tetragonal Cd$_2$SeTe in P-4m2, No. 115; PBE0; calculated band-gap energy: 1.8 eV
C40 TiSi$_2$; GGA-PBEsol; incompressibility: 154 GPa; vs experimental value: TiSi2 (Fddd): bulk modulus 148.9 GPa (single crystal, Hill average of Nakamura's measured elastic constants)
orthorhombic InGa$_2$As$_3$ (indium gallium arsenide) in C222$_1$, No. 20; GGA-PBE; ΔH$_f$: -0.3 eV atom⁻¹
orthorhombic Pb$_2$ZrTiO$_6$ (lead zirconium titanium oxide) in Pmm2, No. 25; r2SCAN+rVV10 (remark: doubtful: it includes the strain energy of another functional's geometry); ΔH$_f$: -2.7 eV atom⁻¹
tetragonal Mn-Fe-Pd-Ni compound MnFePdNi$_5$ in P4/mmm, No. 123, (100) in-plane biaxial strain of +0.8%; GGA-PBEsol; cell parameter along the c axis: 7.135 Å; D$_{calc}$: 9.278 g cm⁻³; average nearest-neighbour interatomic distance: 2.466 Å; min. Mn–1NN distance: 2.531 Å; maximum first-shell Mn–neighbour separation r$_{max}$: 2.612 Å; (100) out-of-plane strain: -0.872 %
tetragonal Pb$_2$SeTe in P4mm, No. 99, uniaxial strain ∥ [001]: -0.5%; LDA; lowest zone-center optical phonon frequency (negative if imaginary): -29.98 1/cm
orthorhombic SiGe$_3$O$_8$ in Immm, No. 71, (001) in-plane biaxial strain of -2%; HSE06@PBE; calculated band-gap energy: 4.3 eV
zinc-blende AlP, uniaxial strain ∥ [110]: -4.5%; HSEsol; calculated lowest direct bandgap: 3.820 eV; vs experimental value: unstrained AlP (zincblende, F-43m): smallest direct gap 3.62 eV (298 K)
BaSr3F8 in R-3m, -0.5% biaxial strain in the (0001) plane; PET-MAD-S 1.6+D3(BJ) (machine-learned potential); average volume per atom: 17 A^3/atom
Cr6MoO12 in R-3; PBE+U; lattice constant a: 9.143 Å; cell parameter along the c axis: 8.284 Å
tetragonal Mg$_4$CuS$_5$ (magnesium copper sulfide) in I4/mmm, No. 139; SevenNet-0 (machine-learned potential); Voigt–Reuss–Hill shear modulus: 33.36 GPa; modulus of elasticity (Hill average): 86.22 GPa; C$_{11}$: 115.9 GPa; C$_{12}$: 41.55 GPa; C$_{13}$: 48.79 GPa; C$_{33}$: 113.0 GPa
trigonal InAlNSb in P3m1, No. 156; r²SCAN; average volume per atom: 22 A^3/atom
monoclinic LaSbO$_3$ in P2$_1$/m, No. 11; r2SCAN+rVV10 (remark: doubtful: it includes the strain energy of another functional's geometry); ΔH$_f$: -2.7 eV atom⁻¹
orthorhombic CoFe$_2$V$_2$O$_8$ (cobalt iron vanadium oxide) in Cmce, No. 64; PBE+U; ΔH$_f$: -2.0 eV atom⁻¹
Ni2In-type Rb$_2$S; GGA-PBE; calculated lowest direct bandgap: 2.177 eV
Cr2GeO4F2 in Pnma; r2SCAN+rVV10 (remark: not the ground state); net magnetization: 0.7 μ_B/atom
NbWReS$_6$ (niobium tungsten rhenium sulfide), two-dimensional crystal; LDA; ionization energy: 6.0 eV
monoclinic In$_3$GaN$_4$ (indium gallium nitride) in C2/m, No. 12, (001) in-plane biaxial strain of +1.6%; GGA-PBEsol; strain energy: 6.029 meV/atom; avg. in-plane stress (+ = tension): 5.125 GPa
rhombohedral Al$_3$V$_2$As$_3$ (aluminum vanadium arsenide) in R32, No. 155, using the In$_3$V$_2$As$_3$ cell parameters; LDA; electronic DOS in a window of about ±0.2 eV centered on the Fermi energy: 0.583 states/eV per atom; DOS spin polarization near E$_F$: 33.29 %; largest local spin magnetic moment μ$_{spin}$: 2.377 μB
rhombohedral BiFeO$_3$ (bismuth iron oxide) in R3m, No. 160; r²SCAN (remark: doubtful: it includes the strain energy of another functional's geometry); relative energy vs. the R3c polymorph: 41.55 meV/atom
Ba3HfPb2O9 in P4/mmm; vdW-DF (remark: doubtful: it includes the strain energy of another functional's geometry); ΔH$_f$: -2.4 eV atom⁻¹
monoclinic Sn$_4$Se$_3$S$_5$ in Cm, No. 8, (001) in-plane biaxial strain of +2.25%; PBE+D3(BJ); lattice constant a: 13.21 Å; lattice constant b: 7.634 Å; cell parameter along the c axis: 5.754 Å; D$_{calc}$: 4.992 g cm⁻³; average nearest-neighbour interatomic distance: 2.645 Å; min. Sn–1NN distance: 2.616 Å
trigonal GaAlNAs in P3m1, No. 156, under +4.5% shear between [0001] and [1-100]; revPBE; electronic DOS in a window of about ±0.2 eV centered on the Fermi energy: 0.139 states/eV per atom
monoclinic LuYNi$_4$Si$_4$ (lutetium yttrium nickel silicide) in C2/m, No. 12; r²SCAN; electronic DOS in a window of about ±0.2 eV centered on the Fermi energy: 0.570 states/eV per atom